Calculations on Ir3O4 [Fd-3m] (using the Co3O4 cell parameters) with DFT (PBE) yield a mean NN distance of 1.919 Å and an avg. 1NN shell distance (Ir site) of 1.930 Å.
Calculations on WZnO4 [P2/c] (under biaxial strain of +2% in the (100) plane, other dimensions fixed) with PET-OMat-S+D3(BJ) (machine-learned potential) yield an energy relative to the unstrained structure of 9.608 meV atom⁻¹ and an average in-plane normal stress (+ tensile, − compressive) of 6.498 GPa.
Calculations on TiZrHf2N4 [Pmm2] (-1% equibiaxial strain in (001)) with PET-MAD-S 1.6 (machine-learned potential) yield a volume per atom of 11.2 Å³/atom.
Calculations on Al2Ga2SbPAs2 [Aem2] (-3% equibiaxial strain in (010)) with r2SCAN meta-GGA yield a d_max from Ga to its first coordination shell of 2.561 Å and an εzz (z normal to the (010) plane) of 1.919 %.
Calculations on a two-dimensional structure of ZrSSe with HSE06 hybrid DFT yield a valence band maximum below the vacuum level of 6.28 eV.
Calculations on Bi4SrBaO12 [P2/m] with MACE-MPA-0 (machine-learned potential) yield a bulk elastic modulus of 62 GPa.
With revPBE, we obtain for AlGa2As3 [I-4m2] an E_form of -0.41 eV atom⁻¹.
With PET-OMAD-S (machine-learned potential), we obtain for NbWCO [P3m1] a volume per atom of 12.5 Å³/atom.
In the lab, AlLaO3 (Pm-3m) shows a volume of 11.08 Å³/atom (diffraction). Calculations on cubic perovskite AlLaO3 with SCAN yield a volume per atom of 10.8 Å³/atom.
With DFT (PBEsol), we obtain for In2GaAlO6 [Cm] (+2% biaxial strain in the (001) plane) a volume per atom of 11.9 Å³/atom.
With DFT (PBEsol), we obtain for GaIn2P3 [P3m1] a bulk elastic modulus of 71 GPa.
Calculations on Zr2Ba3S4Te3 [I4mm] with r2SCAN meta-GGA (remark: doubtful: it includes the strain energy of another functional's geometry) yield an E_form of -1.81 eV atom⁻¹.
With LAK, we obtain for TiWGe2Si2 [P4mm] (remark: doubtful: it includes the strain energy of another functional's geometry) an E_form of -0.06 eV atom⁻¹.
With PET-MAD-S 1.6 (machine-learned potential), we obtain for Ta2Se5 [Cmmm] a volume per atom of 28.3 Å³/atom.
Calculations on ordered Hf0.5Zr0.5Se2 [P-4m2] with PW91 yield a calculated energy band gap of 0.26 eV.
Calculations on ordered PdTe0.5Se1.5 [Pc] with r2SCAN+rVV10 yield a density of states N(E) averaged over approximately EF ± 0.4 eV of 0.563 states/eV per atom.